Calculated properties

* Pt$_{3}$PdGeSi$_{3}$ [Pm], +3% biaxial strain in the (100) plane: PBEsol average DOS within approximately ±0.2 eV of the Fermi level 0.299 states/eV per atom, strain-induced change in total energy 21.64 meV per atom, average in-plane stress (tensile positive) 7.411 GPa
* BaSrV$_{2}$O$_{6}$ [P-6m2]: PET-OMat-S (machine-learned potential) volume per atom 14 Å^3/atom
* SrLaVO$_{4}$ [Aem2]: PBE+U volume per atom 14 Å^3/atom
* ordered Cd$_{0.5}$Zn$_{0.5}$Se [R3m], +1.5% biaxial strain in the (0001) plane: Stillinger-Weber (force field) (remark: without LO-TO splitting) highest phonon wavenumber at q = 0 (without LO–TO splitting) 312 1/cm
* ordered Mg$_{0.5}$Zn$_{0.5}$F$_{2}$ [P-42$_{1}$m], -1% biaxial strain in the (001) plane: PBE lattice parameter a 4.699 Å, cell length c 6.321 Å, density ρ 3.942 g/cc, mean nearest-neighbour distance 2.016 Å, shortest bond length from Mg to its first coordination sphere 2.005 Å, longest Mg bond length in the first coordination shell 2.024 Å
* epsilon-FeSi [P213], -2% biaxial strain in the (111) plane: PBE0 theoretical band gap E$_{g}$ 2.2 eV [measured: unstrained FeSi (ε, B20, P213): band gap = 0.06 eV]
* ordered WSe$_{0.25}$S$_{1.75}$ [Cm]: GFN1-xTB (tight binding) average electron effective mass 0.63 m_e
* cubic perovskite lead metastannate [Pm-3m]: HSE06 theoretical band gap E$_{g}$ 2.7 eV [measured: PbSnO3 (Fd-3m): band gap = 2.8 eV (powder, UV-vis diffuse reflectance)]
* Mg$_{6}$SeTe$_{5}$ [Cmmm]: MACE-MPA-0 (machine-learned potential) frequency of the lowest Γ-point optical mode (negative values denote imaginary frequencies) -91.30 1/cm
* 2H-tungsten diselenide: LDA volume per atom 20 Å^3/atom [measured: volume = 20.15 Å³/atom (diffraction)]
* NiSi (nickel monosilicide) [Pmmn], +2.4% uniaxial strain along [010]: PET-OMat-S (machine-learned potential) strain-induced change in total energy 1.609 meV per atom, longitudinal stress in uniaxial tension (+) or compression (−) 1.396 GPa
* Pb2ZrTiO6 [Fm-3m]: PBE0 theoretical direct gap E$_{g}$,dir 4.685 eV